Simulation summary

- rutile TiO2 (P42/mnm), +2.25% biaxial strain in the (001) plane, other dimensions held: LDA strain energy per atom 14.78 meV per atom, avg. in-plane stress (+ = tension) 10.20 GPa
- CdSnW$_{2}$O$_{8}$ (P2): GGA-PBE hole eff. mass (directional harmonic avg.) 0.790 m0
- Fe$_{4}$Co$_{2}$PtNi (C2/m): PET-OMat-S (machine-learned potential) B$_{0}$ 154 GPa
- β-gallium oxide, +1% axial strain in the [010] direction: PET-OMat-S+D3(BJ) (machine-learned potential) volume per atom 10.8 Å³ per atom [experiment: unstrained Ga2O3 (C2/m): volume 10.44 Å³/atom (273 K, diffraction)]
- HfCrN$_{2}$ (P3m1): GGA-PBE (remark: not the ground state) density of states within about 0.2 eV of the Fermi energy 0.507 states/eV per atom, Fermi velocity averaged over the Fermi surface 3.898 10⁵ m/s, spin polarization near E$_{F}$ 1.84 %, largest on-site spin moment 2.462 μ_B
- ε-dititanium nitride, (001) biaxial strain, ε = -0.8%: GGA-PBE theoretical band gap 0.00 eV
- HgLiPO4 (Pnma, No. 62): GGA-PBEsol theoretical min. direct gap 1.566 eV
- NbVW2 (P2/m), +1.2% uniaxial strain along [010]: SevenNet-l3i5 (machine-learned potential) volume per atom 16.0 Å³ per atom
- SnGeRhVTe$_{6}$, freestanding sheet, biaxially strained in plane by +1.2%: CHGNet 0.3.0 (machine-learned potential) strain energy per atom 1.152 meV per atom, mean in-plane stress (σ$_{xx}$ + σ$_{yy}$)/2 (negative in compression) 0.361 N/m
- Mo$_{2}$S$_{3}$Se (Pmn2$_{1}$), (010) biaxial strain, ε = -1.5%: PBE+D3(BJ) longest center-to-vertex distance in the Mo coordination polyhedron 2.514 Å, perpendicular strain ε$_{⊥}$ along the (010) normal 0.560 %
- Zn$_{2}$SeTe (P3m1), (0001) biaxial strain, ε = +3%: HSE06@PBE theoretical min. direct gap 1.311 eV [experiment: unstrained ZnSe0.5Te0.5 (alloy, F-43m): band gap 2.3 eV]
- MgPbSe$_{2}$ (R3m): LDA lowest zone-centre optic mode frequency (negative when imaginary) 16.48 1/cm